* V11Cr intermetallic (Cmmm): SOGGA N(E) within ~0.4 eV of EF 1.537 states/eV per atom
* Co7Al2 intermetallic (P-3m1), FM spin arrangement: PBEsol N(E) within ~0.4 eV of EF 1.259 states/eV per atom, spin polarization ratio near the Fermi energy -69.79 %, maximum site-projected spin moment 1.633 μ_B
* Ti3C2Si MAX phase, shear strain of +0.75% between the [11-20] and [0001] directions: TASK N(E) within ~0.4 eV of EF 0.290 states/eV per atom
* zirconium cobalt silicide (ZrCoSi) (Pnma), biaxial ε∥ = -1.2%, (010) plane: r2SCAN N(E) within ~0.4 eV of EF 0.659 states/eV per atom, E(ε) − E(0) 4.322 meV atom⁻¹, mean in-plane stress (negative in compression) -4.012 GPa
* lead silicide (Pb3Si13) (R3m), under uniaxial strain of -1.5% in the [0001] direction: PBEsol N(E) within ~0.4 eV of EF 0.157 states/eV per atom, E(ε) − E(0) 2.017 meV atom⁻¹, uniaxial stress σ (positive in tension) -1.884 GPa
* Ti3O (R32), at 6 GPa: r2SCAN N(E) within ~0.4 eV of EF 0.649 states/eV per atom
* TaW3S5Te3 (P3m1), biaxial ε∥ = -1.5%, (0001) plane: LDA N(E) within ~0.4 eV of EF 0.227 states/eV per atom
* W2CrTe4Se2 (P3m1), spins ferromagnetic: r2SCAN N(E) within ~0.4 eV of EF 0.380 states/eV per atom, spin polarization ratio near the Fermi energy 37.09 %, maximum site-projected spin moment 2.841 μ_B
* MgLaYAl (P42/mmc): r2SCAN N(E) within ~0.4 eV of EF 0.722 states/eV per atom, total energy with respect to the F-43m-ordered phase 18.45 meV atom⁻¹
* hafnium titanium vanadium oxide (HfTi2VO8) (C222), biaxial ε∥ = +0.8%, (100) plane: PBEsol N(E) within ~0.4 eV of EF 0.328 states/eV per atom, spin polarization ratio near the Fermi energy 86.88 %, maximum site-projected spin moment 0.884 μ_B, E(ε) − E(0) 0.821 meV atom⁻¹, mean in-plane stress (negative in compression) 1.602 GPa
* NbWPt2Te8 (Pmm2): vdW-DF-cx N(E) within ~0.4 eV of EF 0.489 states/eV per atom
* yttrium molybdenum copper oxide (YMo4Cu3O12) (Im-3): r²SCAN+rVV10 N(E) within ~0.4 eV of EF 0.508 states/eV per atom
* cobalt (Fm-3m), ↑↑↓↓ spin order: PBEsol N(E) within ~0.4 eV of EF 2.370 states/eV per atom, maximum site-projected spin moment 0.000 μ_B; vs experiment: Co (cubic close-packed (fcc), nanocrystalline, Fm-3m): ordered moment 1.8 μB (film, 21.6 nm, for Co, 300 K, SQUID magnetometry)
* Ti2Ir2CoCuAl2 (P-4m2), spins up-up-down: LDA N(E) within ~0.4 eV of EF 0.643 states/eV per atom, spin polarization ratio near the Fermi energy 2.87 %, maximum site-projected spin moment 0.761 μ_B, E − E(parallel-spin start) 8.966 meV per Co atom
* titanium cobalt silicide (TiCoSi) (Pnma), at p = 4 GPa: PBEsol N(E) within ~0.4 eV of EF 0.755 states/eV per atom
* Ti2CrCN2 (Fmm2): HSE06 N(E) within ~0.4 eV of EF 0.189 states/eV per atom, maximum site-projected spin moment 2.419 μ_B
* Ba3NiRu2Ir3As6 (F222), +2.4% biaxial strain in (100), no Poisson relaxation: PBEsol N(E) within ~0.4 eV of EF 0.605 states/eV per atom, E(ε) − E(0) 13.92 meV atom⁻¹, mean in-plane stress (negative in compression) 4.180 GPa
* tantalum cobalt telluride (TaCoTe5) (Cmcm): r2SCAN N(E) within ~0.4 eV of EF 0.480 states/eV per atom
* strontium iron chromium oxide (SrFeCr2O8) (P-3m1), under uniaxial strain of -2% in the [11-20] direction: mTASK N(E) within ~0.4 eV of EF 0.262 states/eV per atom, spin polarization ratio near the Fermi energy -99.94 %, maximum site-projected spin moment 4.125 μ_B
* hafnium zirconium titanium nitride (HfZrTi6N8) (Fmmm): HSE06 N(E) within ~0.4 eV of EF 0.299 states/eV per atom
* Ti4Co2AgIn4 intermetallic (P2/m), biaxial ε∥ = +2.4%, (001) plane: PBEsol (remark: doubtful: the average over energy may be far from the value at the Fermi level itself, and can even change the other way) N(E) within ~0.4 eV of EF 0.719 states/eV per atom
* Nb2MoIr3Co6 intermetallic (Pmmm): r2SCAN (remark: doubtful: the cells may be in different spin or electronic states, so their differences needn't come from the stated change) N(E) within ~0.4 eV of EF 0.622 states/eV per atom, spin polarization ratio near the Fermi energy -25.16 %, maximum site-projected spin moment 1.197 μ_B
* Sb4S3 (R-3m), biaxial ε∥ = -0.5%, (0001) plane: LDA N(E) within ~0.4 eV of EF 0.113 states/eV per atom
* ordered Hf0.8Zr0.2Mn (P4/mmm), nonmagnetic calculation: r2SCAN N(E) within ~0.4 eV of EF 1.450 states/eV per atom